First-principles data

- orthorhombic Hf2YKS6 in No. 38: PBE0@PBE computed E_g^dir 2.913 eV
- orthorhombic Si3GeSn2 in No. 44: MACE-MPA-0 (machine-learned potential) Θ_D (elastic) 295.4 K
- rhombohedral PbSb2S2Te2 in No. 160: r²SCAN+rVV10 (remark: doubtful: it includes the strain energy of another functional's geometry) formation energy per atom -0.07 eV/atom
- face-centered cubic Au: optB88-vdW average volume per atom 17.9 Å³/atom; vs observed: volume = 16.88 Å³/atom (293 K, diffraction)